| compound | space group | measured | method | volume [Å³/atom] |
|---|---|---|---|---|
| HfGe2O6 | C2/c, monoclinic | - | DFT-r2SCAN | 14 |
| NiTi6N4 | Cmcm | - | DFT-r2SCAN | 11 |
| alpha-Fe2SiO4 | - | volume = 10.98 Å³/atom (diffraction) | DFT-HSE06 | 11 |
| ordered Mg0.2Cd0.8O | R-3m, rhombohedral | - | DFT-r2SCAN | 12 |